First-principles data

DFT (PBEsol) run on ordered Sn1.5Ge0.5C (I-4m2, No. 119) (remark: doubtful: the cell and its end members may not have kept one structure) finished: ΔH_mix relative to Ge2C (I-4m2) and Sn2C (I-4m2) = 51.93 meV/atom
DFT-LDA run on lanthanum copper telluride LaCuTe (P-6m2, No. 187), same cell size and shape as LaPdTe finished: density of states within about 0.2 eV of the Fermi energy = 0.304 states/eV per atom, average Fermi velocity = 3.340 10⁵ m/s
DFT-LDA run on ZrHf2SSe5 (P3m1, No. 156), same cell size and shape as ZrPt2SSe5 finished: density of states within about 0.2 eV of the Fermi energy = 0.144 states/eV per atom
r2SCAN meta-GGA run on M-fergusonite lutetium niobate, +0.8% [100] uniaxial strain finished: average volume per atom = 11.9 Å³ per atom
DFT (PBEsol) run on intermetallic RhSn2 (Fm-3m, No. 225) finished: average volume per atom = 21.1 Å³ per atom [experiment: RhSn2 (I4/mcm): volume = 19.25 Å³/atom (diffraction)]
SevenNet-l3i5 (machine-learned potential) run on SrOs2O6 (P-31m) finished: shear modulus (VRH average) = 29.07 GPa, Young's modulus E in the Hill approximation = 77.98 GPa, elastic stiffness coefficient c11 = 175.1 GPa, elastic stiffness coefficient c12 = 109.7 GPa, elastic stiffness coefficient c13 = 46.50 GPa, elastic stiffness coefficient c33 = 79.51 GPa
DFT-LDA run on Sc3Cu4Si2 (P-62m) finished: average volume per atom = 14.6 Å³ per atom
HISS run on Hf2Zr2CN3 (P3m1, No. 156) finished: computed band gap = 0.00 eV
DFT-LDA run on BaNbSbO6 (Cm, No. 8) finished: ΔH_mix relative to BaNb2O6 (C2/m) and BaSb2O6 (C2/m) = 21.11 meV/atom
r2SCAN+D3(BJ) run on CdAt2 (R-3m, No. 166) finished: enthalpy of formation = -0.79 eV/atom
r2SCAN+SOC run on TaVGa2 (Amm2) finished: density of states within about 0.2 eV of the Fermi energy = 0.308 states/eV per atom, average Fermi velocity = 3.483 10⁵ m/s
HLE17 run on sodium scandium lead oxide NaScPb2O6 (R3, No. 146), (10-10) in-plane biaxial strain of +1%, no out-of-plane cell relaxation finished: computed direct band gap = 1.253 eV
r2SCAN+rVV10 run on V2InN (P63/mmc) finished: enthalpy of formation = -0.74 eV/atom
rSCAN run on Cs4AgI3 (Cmmm), at 4 GPa finished: computed band gap = 1.76 eV
r2SCAN meta-GGA run on intermetallic BaMg2Au (R3m, No. 160) finished: average volume per atom = 30.3 Å³ per atom
SOGGA run on Li2GeSiS4 (Fmm2, No. 42) finished: average high-frequency dielectric constant = 6.842, n_avg (long-wavelength limit, mean over directions) = 2.616
HSE06 hybrid DFT run on hafnium manganese oxide HfMn2O6 (P-31m, No. 162) (remark: not the ground state) finished: computed band gap = 3.55 eV
MACE-MPA-0 (machine-learned potential) run on intermetallic AuNiSn (P4/nmm, No. 129) finished: enthalpy of formation = -0.14 eV/atom
HSE06 hybrid DFT run on intermetallic TiAuZnIn (F-43m, No. 216) (remark: doubtful: it includes the strain energy of another functional's geometry) finished: enthalpy of formation = -0.12 eV/atom
r2SCAN meta-GGA run on magnesium mercury zinc telluride MgHgZnTe3 (Cm, No. 8) finished: lattice parameter along the a axis = 14.95 angstrom, unit-cell edge length b = 4.506 angstrom, cell parameter along the c axis = 6.396 angstrom, crystal density = 5.735 g/cm3, mean nearest-neighbour (NN) spacing = 2.705 angstrom, interaxial angle β in the conventional cell = 115.2 °
HSE06 hybrid DFT run on lead silicide Pb2Si3 (R-3m, No. 166), same cell size and shape as Sn2Si3 finished: computed band gap = 0.00 eV
DFT (PBEsol) run on CrB-type niobium monoboride, sheared by +3% between the [001] and [010] axes finished: computed band gap = 0.00 eV [experiment: unstrained NbB (B_f, Cmcm): band gap = 0 eV (a metal, no gap)]
r2SCAN+rVV10 run on magnesium mercury iodide Mg2HgI6 (C2/m, No. 12) (remark: without LO-TO splitting) finished: highest-frequency Γ mode without LO–TO splitting = 239 cm-1
r2SCAN meta-GGA run on yttrium hafnium nitride YHfN2 (R-3m, No. 166) finished: density of states within about 0.2 eV of the Fermi energy = 0.214 states/eV per atom, average Fermi velocity = 9.152 10⁵ m/s